First-principles data

Compound & Space group & expt. & Theory & Remark & Result \\
\hline
Ir$_2$ZnZr & P4/mmm, no. 123 & - & HSE06 & - & volume per atom 15.4 Å³/atom \\
Sr4SeSBr4 & C2/m & - & r2SCAN+D3(BJ) & - & volume per atom 33.3 Å³/atom \\
InAlPSb & P2221 & - & PBEsol+D3(BJ)+SOC & doubtful: the gap is so narrow that the bands may be inverted & m$_e$* 0.09 m0 \\
InIrLiNb & F$\bar{4}$3m, no. 216 & - & r2SCAN & - & κ$_l$,avg (300 K) 10.51 W/mK; κ$_l$,avg (300 K, no isotope scattering) 10.57 W/mK \\
O$_2$Sn & Pnma, no. 62 & - & SevenNet-0 (machine-learned potential) & - & maximum zone-centre vibrational frequency of the computational cell 587.5 1/cm \\
Mg$_2$SiTe$_4$ & I$\bar{4}$2m, no. 121 & - & r2SCAN & - & formation energy per atom -0.62 eV atom⁻¹ \\
TiO2 & Pmmn & TiO2 (phase not stated): band gap 3.0 eV (bulk) & RS-DDH & - & computed E$_g$ 4.95 eV \\
Pt$_3$Sc$_2$Zr & Immm, no. 71 & - & HSE06 & - & volume per atom 18.7 Å³/atom \\
Bi$_2$Rh$_2$SSe & P2$_1$, no. 4 & - & PET-OMat-S+D3(BJ) (machine-learned potential) & - & isotropic aggregate V$_S$ 2.344 km s⁻¹; Θ$_D$ (elastic) 286.6 K \\
VSTe & P3m1 & - & LDA & doubtful & volume per atom 20.0 Å³/atom \\
Co$_4$NbV$_3$ & I4/mmm, no. 139 & - & r2SCAN & - & computed E$_g$ 0.00 eV \\
Sr2ScAuO6 & Fm-3m & - & r2SCAN+D3(BJ) & - & static ε$_r$ 26.1 \\
AgCuSn & I4/mmm, no. 139 & - & PBEsol & - & bulk modulus 89 GPa \\
AuF$_4$Mg & P2$_1$/c, no. 14 & - & PBEsol & - & lowest optical phonon frequency at Γ (imaginary shown as negative) -64.01 1/cm \\
Pd$_2$Ta & Immm, no. 71 & volume 15.36 Å³/atom (diffraction) & rVV10 & - & volume per atom 16.3 Å³/atom \\
AsNi$_6$Sb & Cmmm, no. 65 & - & PBEsol & - & formation energy per atom -0.15 eV atom⁻¹ \\